Calculated properties

Crystal	Symmetry	Case	Theory	Average volume per atom [Å³ per atom]	experiment
scandium antimonide	P6_3/mmc, No. 194	at 2 gigapascals	HSEsol	24.5	ScSb (Fm-3m) at ambient pressure: volume 25.14 Å³/atom (diffraction)